| crystal | symmetry | method | result | measured |
|---|---|---|---|---|
| CsKS3 | Cmc21 | r2SCAN+rVV10 | V/N 30.7 Å3/atom | - |
| CsHgBr | P6₃/mmc | r2SCAN | calculated band-gap energy 2.70 eV | - |
| Li₃Mg₂CuTl | R3m | r2SCAN | E_form -0.12 eV atom⁻¹ | - |
| Hf₂MnNi | Fm3̄m | r2SCAN | E_form -0.20 eV atom⁻¹ | - |
| Be18Al2C9N2 | Imm2 | a learned potential, on a structure that the potential relaxed and DFT didn't | MLIP-relaxed volume (no DFT relaxation) 7.20 Å3/atom; MLIP formation energy (MLIP-relaxed structure, no DFT relaxation) -0.466 eV atom⁻¹; energy relative to competing phases from a machine-learning potential, on a geometry optimized with the potential but not with DFT 48 meV per atom | - |
| FrAuO₂ | Cmcm | r2SCAN | calculated band-gap energy 1.97 eV | - |
| Ti2TaB6 | P6/mmm | PBE | calculated density 7.18 g/cm³; decomposition energy ΔEd (compound minus competing phases) -15 meV per atom; E_coh 7.21 eV atom⁻¹; DOS(EF) 0.23 per eV per atom | - |
| tantalum ditelluride | P3̄m1 | r2SCAN+D4 | V/N 27.9 Å3/atom | TaTe2 (C2/m): volume 26.32 Å³/atom (diffraction) |